Relaxed structures from a DFT study of interstitial Na in InP (F-43m)

They can include metastable forms, forms that only their symmetry keeps from distorting, and reference structures, such as a clean host or a free molecule. Many lattices were held, and may come from another functional.

A supercell with the defect (32 In, 1 Na and 32 P atoms, charge +1), relaxed in r2SCAN:
65
Lattice="0 11.8937 0 -11.8937 0 0 0 0 11.8937" pbc="T T T"
Na -8.92 0.002 0
In -5.85 -0.001 0.001
In -0.1 -0.001 0.001
In -2.975 2.986 0.001
In -8.922 3.072 0.001
In -5.935 5.946 0.001
In -0.015 5.946 0.001
In -8.922 8.821 0.001
In -2.975 8.906 0.001
P -10.435 1.517 1.514
P -4.439 1.504 1.502
P -7.417 4.482 1.502
P -1.492 4.467 1.485
P -10.422 7.414 1.502
P -4.454 7.429 1.485
P -7.405 10.38 1.514
P -1.507 10.392 1.502
In -2.975 -0.001 2.988
In -5.942 2.978 2.981
In -0.035 3.006 3.008
In -8.922 5.946 2.988
In -2.975 5.946 2.98
In -5.915 8.887 3.007
In -0.007 8.914 2.98
In -8.922 -0.001 3.073
P -7.417 1.504 4.48
P -1.492 1.487 4.465
P -10.406 4.467 4.465
P -4.457 4.463 4.461
P -7.433 7.429 4.465
P -1.487 7.433 4.461
P -10.422 10.392 4.48
P -4.454 10.408 4.465
In -5.935 -0.001 5.948
In -0.015 -0.001 5.948
In -8.922 2.986 5.948
In -2.974 2.978 5.948
In -5.942 5.946 5.948
In -0.007 5.946 5.948
In -8.922 8.906 5.948
In -2.974 8.914 5.948
P -10.422 1.504 7.412
P -4.454 1.488 7.427
P -7.433 4.467 7.427
P -1.488 4.463 7.431
P -10.406 7.429 7.427
P -4.457 7.433 7.431
P -7.417 10.392 7.412
P -1.492 10.409 7.427
In -8.921 -0.001 8.823
In -2.975 -0.001 8.908
In -5.915 3.006 8.888
In -0.007 2.978 8.916
In -8.922 5.946 8.908
In -2.974 5.946 8.915
In -5.942 8.913 8.916
In -0.034 8.887 8.888
P -7.404 1.517 10.377
P -1.507 1.504 10.39
P -10.423 4.482 10.39
P -4.453 4.467 10.406
P -7.417 7.414 10.39
P -1.492 7.429 10.406
P -10.435 10.38 10.378
P -4.439 10.392 10.39

A supercell with the defect (108 In, 1 Na and 108 P atoms, charge +1), relaxed in r2SCAN:
217
Lattice="0 17.8406 0 -17.8406 0 0 0 0 17.8406" pbc="T T T"
In -11.788 0 0.001
In -5.947 0 0
In -0.106 0 0.001
In -2.992 2.985 0.004
In -14.868 3.079 0
In -5.947 5.953 -0.001
In -0.011 5.965 0.004
In -14.867 8.92 0
In -8.914 8.92 0
In -2.98 8.92 0
In -11.882 11.876 0.004
In -5.947 11.887 0
In -14.867 14.761 0.001
In -8.902 14.856 0.004
Na -14.866 17.838 0.005
P -16.384 1.517 1.518
P -10.379 1.504 1.503
P -4.465 1.489 1.488
P -13.363 4.488 1.503
P -7.428 4.467 1.489
P -1.496 4.47 1.484
P -16.356 7.438 1.488
P -10.401 7.439 1.489
P -4.463 7.436 1.488
P -13.379 10.402 1.488
P -7.431 10.404 1.488
P -1.493 10.402 1.49
P -16.372 13.352 1.505
P -10.397 13.371 1.484
P -4.466 13.374 1.49
P -13.349 16.322 1.519
P -1.515 16.336 1.505
P -7.429 16.352 1.488
In -2.993 0.004 2.985
In -11.887 2.98 2.98
In -5.948 2.978 2.978
In -0.04 3.013 3.014
In -14.872 5.965 2.985
In -8.917 5.95 2.975
In -2.982 5.955 2.978
In -11.889 8.92 2.978
In -5.947 8.92 2.978
In -0.005 8.921 2.978
In -14.863 11.875 2.985
In -8.912 11.885 2.978
In -2.977 11.89 2.976
In -11.854 14.826 3.015
In -5.947 14.863 2.978
In -0.008 14.86 2.981
In -8.902 17.836 2.985
In -14.868 -0.001 3.081
P -13.363 1.504 4.488
P -7.429 1.49 4.466
P -1.497 1.483 4.47
P -16.351 4.47 4.469
P -10.404 4.464 4.463
P -4.462 4.463 4.462
P -13.378 7.439 4.466
P -7.433 7.434 4.462
P -1.489 7.434 4.462
P -16.357 10.401 4.467
P -10.405 10.406 4.462
P -4.461 10.406 4.462
P -13.384 13.37 4.47
P -7.433 13.378 4.462
P -1.491 13.376 4.464
P -16.372 16.336 4.489
P -10.397 16.357 4.47
P -4.466 16.351 4.467
In -8.917 2.977 5.95
In -11.891 5.95 5.95
In -5.948 5.95 5.949
In -8.917 8.92 5.95
In -2.976 8.921 5.95
In -5.947 11.891 5.95
In -5.947 0 5.953
In -0.012 0.004 5.966
In -14.872 2.985 5.965
In -2.982 2.979 5.955
In -0.005 5.955 5.955
In -14.867 8.92 5.953
In -11.889 11.885 5.955
In -0.003 11.89 5.95
In -14.863 14.855 5.966
In -8.912 14.862 5.955
In -2.977 14.864 5.951
In -11.882 17.836 5.965
P -16.356 1.488 7.438
P -10.4 1.49 7.438
P -4.463 1.488 7.436
P -13.377 4.467 7.438
P -7.433 4.463 7.434
P -1.489 4.462 7.435
P -16.355 7.436 7.436
P -10.405 7.435 7.434
P -4.461 7.435 7.434
P -13.38 10.404 7.437
P -7.433 10.406 7.434
P -1.489 10.406 7.435
P -16.357 13.374 7.439
P -10.405 13.378 7.435
P -4.461 13.378 7.435
P -13.379 16.352 7.438
P -7.431 16.353 7.436
P -1.494 16.351 7.439
In -14.867 0 8.92
In -8.914 0 8.92
In -2.98 0 8.921
In -11.889 2.978 8.919
In -5.947 2.978 8.92
In -0.004 2.978 8.921
In -8.917 5.95 8.919
In -2.976 5.95 8.921
In -14.867 5.953 8.92
In -11.889 8.92 8.92
In -5.947 8.92 8.92
In -0.004 8.92 8.92
In -14.867 11.887 8.921
In -8.917 11.891 8.921
In -2.976 11.891 8.92
In -11.889 14.863 8.921
In -5.947 14.863 8.921
In -0.005 14.863 8.92
P -13.379 1.489 10.402
P -7.431 1.488 10.404
P -1.493 1.49 10.402
P -16.357 4.467 10.402
P -10.405 4.463 10.405
P -4.461 4.463 10.406
P -13.379 7.437 10.404
P -7.433 7.435 10.406
P -1.489 7.435 10.406
P -16.355 10.405 10.405
P -10.405 10.407 10.406
P -4.461 10.406 10.406
P -13.378 13.374 10.402
P -7.433 13.378 10.406
P -1.489 13.378 10.406
P -16.355 16.352 10.402
P -10.401 16.352 10.402
P -4.463 16.353 10.405
In -11.882 0.005 11.875
In -5.947 0.001 11.887
In -14.862 2.985 11.875
In -8.912 2.979 11.885
In -2.977 2.976 11.89
In -5.946 5.95 11.891
In -11.889 5.955 11.885
In -0.002 5.95 11.89
In -14.867 8.921 11.887
In -8.917 8.921 11.891
In -2.976 8.92 11.891
In -11.891 11.891 11.89
In -5.947 11.891 11.891
In -0.005 11.886 11.886
In -14.872 14.856 11.876
In -8.917 14.865 11.89
In -2.981 14.863 11.886
In -0.011 17.836 11.876
P -16.37 1.504 13.353
P -10.398 1.485 13.371
P -4.465 1.49 13.374
P -13.383 4.47 13.371
P -7.432 4.463 13.378
P -1.49 4.464 13.377
P -16.357 7.439 13.374
P -10.405 7.435 13.378
P -4.461 7.435 13.378
P -13.377 10.403 13.374
P -7.433 10.407 13.378
P -1.489 10.406 13.378
P -16.351 13.372 13.371
P -10.404 13.378 13.377
P -4.461 13.378 13.378
P -13.363 16.337 13.352
P -7.429 16.352 13.374
P -1.496 16.357 13.371
In -14.867 0 14.763
In -11.855 3.013 14.828
In -0.039 14.828 14.829
In -8.902 0.005 14.855
In -5.946 2.978 14.862
In -0.007 2.98 14.86
In -14.862 5.965 14.855
In -8.912 5.955 14.861
In -2.976 5.95 14.864
In -11.889 8.922 14.862
In -5.947 8.921 14.863
In -0.004 8.92 14.863
In -14.872 11.876 14.856
In -8.917 11.891 14.864
In -2.982 11.886 14.862
In -11.887 14.861 14.86
In -5.948 14.863 14.863
In -2.991 17.836 14.856
P -13.35 1.517 16.324
P -1.514 1.504 16.337
P -16.371 4.488 16.336
P -13.363 13.353 16.337
P -16.384 16.324 16.325
P -10.379 16.337 16.336
P -7.428 1.489 16.352
P -10.397 4.47 16.356
P -4.465 4.467 16.351
P -13.379 7.439 16.352
P -7.431 7.437 16.352
P -1.493 7.439 16.351
P -16.356 10.402 16.352
P -10.401 10.403 16.351
P -4.463 10.405 16.353
P -7.429 13.375 16.351
P -1.496 13.371 16.357
P -4.465 16.352 16.352
In -8.902 2.985 17.835
In -11.882 5.965 17.835
In -0.012 11.875 17.836
In -2.992 14.855 17.836

A supercell with the defect (32 In, 1 Na and 32 P atoms, charge +1), relaxed in HSE06 with r2SCAN's correction to the forces for the k-mesh:
65
Lattice="0 11.8446 0 -11.8446 0 0 0 0 11.8446" pbc="T T T"
Na -8.882 0.001 0.001
In -5.825 0 0
In -0.098 0 0.001
In -2.962 2.973 0.001
In -8.884 3.059 0
In -5.911 5.921 0.001
In -0.013 5.922 0.001
In -8.884 8.785 0
In -2.963 8.871 0.001
P -10.393 1.512 1.51
P -4.422 1.498 1.496
P -1.486 4.449 1.479
P -7.387 4.463 1.496
P -10.379 7.385 1.495
P -4.435 7.398 1.479
P -7.371 10.335 1.51
P -1.5 10.35 1.495
In -2.963 -0.001 2.974
In -5.918 2.966 2.968
In -0.037 2.996 2.998
In -8.885 5.922 2.974
In -2.962 5.922 2.968
In -5.888 8.847 2.998
In -0.006 8.878 2.966
In -8.884 0 3.06
P -1.486 1.481 4.447
P -10.363 4.449 4.447
P -4.439 4.444 4.443
P -7.403 7.397 4.447
P -1.481 7.403 4.442
P -4.435 10.366 4.447
P -7.387 1.497 4.461
P -10.379 10.35 4.46
In -5.911 -0.001 5.923
In -0.013 -0.001 5.923
In -8.885 2.973 5.923
In -2.962 2.965 5.924
In -5.917 5.921 5.924
In -0.007 5.922 5.923
In -8.885 8.871 5.923
In -2.962 8.878 5.923
P -10.379 1.497 7.382
P -4.435 1.48 7.396
P -7.404 4.449 7.396
P -1.482 4.444 7.4
P -10.363 7.398 7.396
P -4.439 7.402 7.4
P -7.387 10.349 7.382
P -1.486 10.366 7.396
In -8.884 0 8.786
In -5.888 2.996 8.849
In -0.037 8.848 8.85
In -2.963 -0.001 8.872
In -0.007 2.966 8.879
In -8.885 5.922 8.872
In -2.962 5.922 8.879
In -5.918 8.876 8.879
P -7.372 1.512 10.333
P -1.5 1.497 10.348
P -10.38 4.463 10.348
P -7.387 7.383 10.347
P -10.393 10.335 10.333
P -4.422 10.349 10.347
P -4.435 4.449 10.364
P -1.486 7.398 10.364

A supercell with the defect (32 In, 1 Na and 32 P atoms, charge +1), relaxed in PBEsol with r2SCAN's correction to the forces for the k-mesh:
65
Lattice="0 11.8636 0 -11.8636 0 0 0 0 11.8636" pbc="T T T"
Na -8.897 0 0.002
In -5.837 -0.001 0.001
In -0.096 -0.001 0.001
In -2.967 2.978 0.001
In -8.899 3.061 0
In -5.921 5.931 0.001
In -0.012 5.931 0.001
In -8.899 8.801 0.001
In -2.968 8.885 0.001
P -10.412 1.517 1.515
P -4.428 1.501 1.498
P -7.398 4.47 1.498
P -1.489 4.457 1.481
P -10.396 7.396 1.499
P -4.442 7.409 1.481
P -7.381 10.349 1.515
P -1.503 10.365 1.498
In -2.968 -0.001 2.978
In -5.927 2.971 2.973
In -0.039 3.001 3.004
In -8.899 5.931 2.978
In -2.967 5.931 2.972
In -5.897 8.859 3.005
In -0.008 8.891 2.972
In -8.899 -0.001 3.063
P -4.445 4.452 4.45
P -1.484 7.414 4.45
P -7.398 1.501 4.468
P -1.489 1.482 4.455
P -10.379 4.457 4.454
P -7.416 7.408 4.456
P -10.397 10.365 4.468
P -4.442 10.383 4.454
In -5.921 -0.001 5.932
In -0.012 -0.001 5.933
In -8.899 2.978 5.932
In -2.967 2.97 5.933
In -5.926 5.931 5.933
In -0.007 5.931 5.932
In -8.899 8.885 5.933
In -2.967 8.892 5.933
P -10.396 1.501 7.394
P -4.442 1.483 7.407
P -7.415 4.457 7.407
P -1.485 4.452 7.411
P -10.379 7.41 7.407
P -4.445 7.414 7.412
P -7.398 10.366 7.393
P -1.488 10.383 7.407
In -8.899 0 8.803
In -2.967 -0.001 8.886
In -5.896 3.002 8.862
In -0.008 2.971 8.892
In -8.899 5.931 8.886
In -2.967 5.931 8.893
In -5.927 8.891 8.893
In -0.039 8.86 8.863
P -7.381 1.517 10.347
P -10.412 10.35 10.348
P -1.503 1.501 10.363
P -10.396 4.471 10.362
P -4.441 4.457 10.38
P -7.398 7.395 10.363
P -1.489 7.409 10.382
P -4.428 10.365 10.363
